Computed values

* CuCN<sub>2</sub> [R-3m], -4.5% axial strain in the [0001] direction: GGA-PBEsol volume 9.8 Å³/atom [observed: unstrained CuCN2 (Cmcm): volume 10.86 Å³/atom (diffraction)]